Computed values

Formula; Space group; Case; Theory; Remark; Top optical phonon [cm⁻¹]; experiment
KNaLi₂Se₂; P4mm; -2% biaxial strain in the (001) plane; PBE; without LO-TO splitting; 388; -
InGaPSb; Pmm2; -1% biaxial strain in the (001) plane; LDA; without LO-TO splitting; 315; -
ordered Al₀.₂₅Ga₀.₇₅P; P4̄3m; +3% biaxial strain in the (001) plane; PBEsol; without LO-TO splitting; 414; -
hexagonal GaP; -; +1% biaxial strain in the (10-10) plane; PBEsol; without LO-TO splitting; 357; unstrained GaP (zinc blende, F-43m): highest zone-centre phonon = 367 cm⁻¹ (Raman spectroscopy)
Hf₃MoSi₄; Pm; -; PET-OMat-S (machine-learned potential); without LO-TO splitting; 410; -
Bi2Se2Te; -; sheet, -1% biaxial strain in its plane; MACE-MPA-0+D3(BJ) (machine-learned potential); without LO-TO splitting; 201; -
HfZr₂TiS₈; I4̄2m; -; r2SCAN; without LO-TO splitting; 406; -
PtNi2IrGe2Si2; Pm; -; PET-OMat-S (machine-learned potential); without LO-TO splitting; 374; -
BN; Fmm2; +0.75% biaxial strain in the (010) plane; rev-vdW-DF2; without LO-TO splitting; 1301; unstrained BN (hexagonal, AA' stacking, P63/mmc): highest zone-centre phonon = 1367 cm⁻¹ (infrared spectroscopy)
L12 Pt3Ag; Pm-3m; +1% biaxial strain in the (110) plane; PET-OMat-S (machine-learned potential); without LO-TO splitting; 188; -
In3PAs2; I-4m2; -; SevenNet-l3i5 (machine-learned potential); without LO-TO splitting; 310; -
ordered Sn₀.₅Ge₀.₅O₂; Cmmm; +1% biaxial strain in the (001) plane; CHGNet 0.3.0 (machine-learned potential); without LO-TO splitting; 703; -